compound  space group  case  experiment  functional  remark  calculated band gap [eV]
AgAuSn  F-43m  -  -  PBEsol+SOC  -  0.00
AlGaZnS<sub>4</sub>  I-4  at 1 gigapascals  -  HSE06@PBE  -  4.09
HgSnPb<sub>3</sub>S<sub>5</sub>  R3m  -  -  HSE12  -  0.98
NbHfCa<sub>2</sub>Se<sub>6</sub>  P4/mmm  -  -  vdW-DF  -  0.00
Zr3Pd2Si4  C2/m  -  -  BLYP  -  0.00
HgAgF<sub>5</sub>  C2/m  lattice fixed to that of CuHgF<sub>5</sub>  -  HSE06  -  0.00
AlGa<sub>6</sub>N<sub>2</sub>As<sub>5</sub>  Cm  -  -  HSE06  -  0.89
n-butane (C<sub>4</sub>H<sub>10</sub>)  -  -  -  HISS  -  9.23
TaLuBa<sub>2</sub>O<sub>6</sub>  P4/mmm  -  -  WC  -  0.19
ZnSiP2  Pna21  +1.5% uniaxial strain along [100]  unstrained ZnSiP2 (I-42d): band gap = 2.2 eV (approximate value)  PBEsol  -  1.36
TaLaN<sub>2</sub>O  Fmmm  initial structure: C2/m  TaLaN2O (alloy, C2/m): band gap = 1.9 eV (optical measurement)  PBEsol  -  0.59
P  R-3m  started as R-3m  P (black phosphorus): band gap = 0.3 eV (multilayer)  HSE06+D3(BJ)  -  0.00
TiPdAu  I4mm  -3% uniaxial strain along [110]  -  LDA  -  0.00
AlPd<sub>2</sub>Si  P2<sub>1</sub>/c  -  -  HSE06  -  0.00
Fe<sub>4</sub>MnV  F-43m  -  -  WC  doubtful  0.00
CaYIr2Ga  Imm2  -  -  HISS  -  0.00
Mo4Se3Te5  Cm  -  -  LDA  -  0.66
Al<sub>2</sub>Pt<sub>2</sub>LaLi  P-3m1  -  -  LAK  -  0.00
Sn<sub>4</sub>S<sub>3</sub>Te  Amm2  -  -  LDA  -  0.00
Au<sub>3</sub>AsTe<sub>3</sub>  R3m  lattice fixed to that of Tl<sub>3</sub>AsTe<sub>3</sub>  -  PBEsol  -  0.00
AlGa<sub>4</sub>InP<sub>6</sub>  Pmm2  -  -  PBEsol  -  1.38
Ag<sub>2</sub>BaC<sub>2</sub>O<sub>6</sub>  P-3  -  -  DD-r2SCANH  -  5.59
PbInYCl<sub>6</sub>  P312  -  -  r2SCAN0  -  5.63
Sc5Ag4Zn  P4/mmm  -  -  WC  -  0.00
In<sub>3</sub>Ru  P4<sub>2</sub>/mnm  (110) plane strained biaxially by +3%, remaining dimensions unchanged  -  HSE06  -  0.57
La<sub>2</sub>Na<sub>2</sub>SbCl<sub>5</sub>  I4/mmm  at 1 gigapascals  -  PBE0-1/3  -  1.37
Zn<sub>2</sub>SiO<sub>4</sub>-V  Imma  +3% (001) biaxial strain  unstrained Zn2SiO4 (willemite, R-3): band gap = 5.4 eV  DD-r2SCANH  -  5.24
GaIr<sub>4</sub>Mn<sub>3</sub>  Pmmm  -1.6% (001) biaxial strain  -  HSE06  -  0.00
Ca3ScAu4  P4/mmm  -3% biaxial strain in the (001) plane  -  r2SCAN-L  -  0.00
ZnCdSe<sub>2</sub>  Pna2<sub>1</sub>  -  ZnCdSe2 (alloy, F-43m): band gap = 2.1 eV (experimental value quoted from Adachi's 2009 compilation)  PBEsol  -  0.83
In5GaP5As  Pmm2  -  -  r2SCAN+D3(BJ)+SOC  -  0.86
CSe2  P42/mnm  at 6 GPa  -  PBEsol+D3(BJ)+SOC  -  0.84